Calculated properties

(110) chalcopyrite AgInTe₂ surface, 4.6 Å film
functional: HSE06@PBE
ionization potential (IP): 5.90 eV

(110) Li₃Ag₂ surface in P4/mmm, 4.5 Å film
functional: PBEsol
E_vac − EF: 3.30 eV

β-SbO₂ in C2/c
functional: SevenNet-l3i5 (machine-learned potential)
V/N: 13.7 Å3/atom
lab value: volume = 12.66 Å³/atom (diffraction)

Tl₃Al₃P₃SbAs₂ in P31m
functional: PBEsol
ΔHf: -0.07 eV per atom

GeSb2SeTe3 in R3m, sheet, 1 layer
functional: HSE06
remark: doubtful: the step to a band edge, which was taken from another method's bands, may not hold here
calculated E_gap: 0.45 eV

Ni₂MnIn in Fm3̄m
functional: PBE
average DOS within approximately ±0.4 eV of the Fermi level: 0.681 states/eV per atom
electron spin polarization in an energy window around EF: -31.99 %
largest local spin magnetic moment μ_spin: 3.578 μB
lab value: ordered moment = 3.7 μB (for Mn, 15 K, XMCD)

(110) MoCoSi surface in F4̄3m, 3.9 Å film
functional: PBEsol
average nearest-neighbor distance: 2.250 angstrom
extent of the slab's atomic coordinates along the surface normal: 2.024 angstrom
minimum atomic pair distance r_min: 2.211 angstrom

rock-salt MgSe in Fm3̄m
functional: PBEsol
cell parameter a: 5.448 angstrom
lab value: a = 5.45 Å (rock-salt, 298 K)

SnGe₂Si₉ in Cm
functional: PBEsol
V/N: 21.5 Å3/atom

Hg₇S₂Te₅ in Cm
functional: Stillinger-Weber (force field)
incompressibility: 48 GPa

D019 Ti3Sn in P63/mmc
functional: PET-MAD-S 1.6 (machine-learned potential)
ΔHf: -0.33 eV per atom

SnF2 in P41212, (001) surface, 10.6 Å film
functional: HSE03
calculated direct gap Eg,dir: 4.118 eV

(101̄0) Re₃Co surface in P6₃/mmc, 9.2 Å film
functional: PBE
remark: doubtful: it includes the strain energy of another functional's geometry
γ_surf: 3.14 J/m^2

TlBiSeTe in R3m
functional: HSE06
calculated maximum gap around the Fermi energy: 0.594 eV
calculated energy of the lowest unoccupied state relative to the highest occupied state: 0.594 eV

ThAu in Cmcm, neutral hydrogen interstitial, under +1.5% of biaxial strain in the (001) plane, 24-atom cell, Au-rich
functional: r2SCAN
energy of formation: -0.89 eV

Be₆TeSe₅ in Cm
functional: LDA
hole eff. mass (directional harmonic avg.): 0.345 m_0
ω_max(Γ) of the simulation cell: 567.3 cm-1
energy of mixing ΔE_mix (reference states: BeSe and BeTe, both in space group F4̄3m): 18.54 meV/atom

MoWO6 in P4mm, neutral W-on-Mo antisite, 32-atom cell
functional: PBE
calculated energy of the lowest unoccupied state relative to the highest occupied state: 0.171 eV

TiPtSi₂ in Pmn2₁
functional: PBEsol
ΔHf: -0.63 eV per atom

PdNb2S6, sheet
functional: r2SCAN
average DOS within approximately ±0.4 eV of the Fermi level: 0.133 states/eV per atom

SnSi₁₃ in R3, neutral xenon interstitial, 42-atom cell, Si-rich
functional: PBEsol
energy of formation: 6.08 eV

Mo3VS8 in P-6m2, Br substituting for S (site 2 of 4), 12.5% Br
functional: PBEsol
total spin magnetic moment of the cell: 0.000 μB
largest local spin magnetic moment μ_spin: 0.000 μB

GaTeCl in Pnnm, sheet, 2 layers
functional: r²SCAN+D3(BJ)-ATM
hole eff. mass (directional harmonic avg.): 0.322 m_0

(100) tetragonal SrTiO₃ surface, 11.1 Å film
functional: r2SCAN
remark: doubtful: it includes the strain energy of another functional's geometry
γ_surf: 1.15 J/m^2

GeSb2Te4, Pb substituting for Sb (site 2 of 2) in a sheet, 25% Pb
functional: LDA
remark: doubtful
E_vac − EF: 5.17 eV

MgZn3O4 in P3m1, (11-20) surface, 6.5 Å film
functional: MACE-MPA-0+D3(BJ) (machine-learned potential)
γ_surf: 1.35 J/m^2

Sn₄As₃ in R3̄m, indium incorporated on the tin sublattice (3-fold site), 1 in 16
functional: PW91
remark: doubtful: the average over energy may be far from the value at the Fermi level itself, and can even change the other way
average DOS within approximately ±0.4 eV of the Fermi level: 0.366 states/eV per atom

Tl₃InS₄ in I422
functional: mBJ
hole eff. mass (directional harmonic avg.): 0.651 m_0

TaNbW₂S₈, sheet
functional: r2SCAN
average DOS within approximately ±0.4 eV of the Fermi level: 0.374 states/eV per atom

V₃As₂Se₃ in P6̄2m, silicon incorporated on the arsenic sublattice, 1 in 6
functional: MACE-MPA-0 (machine-learned potential)
remark: not the ground state; doubtful: it relaxed to a cell whose proportions differ from the given one's by over 8%
substitution energy E_sub: 0.00 eV

Ga4AsPSb2 in Pm, Se substituting for P, 1 in 4
functional: r²SCAN+D4
remark: doubtful: it includes the strain energy of another functional's geometry
substitution energy E_sub: 0.45 eV

(100) ZrSnTe surface in P4/nmm, 8.2 Å film
functional: MACE-MPA-0 (machine-learned potential)
γ_surf: 0.75 J/m^2

SnGeSSe₃, sheet
functional: PET-MAD-S 1.6 (machine-learned potential)
mixing energy relative to isostructural Sn₂SSe₃ and Ge₂SSe₃ sheets: 19.58 meV/atom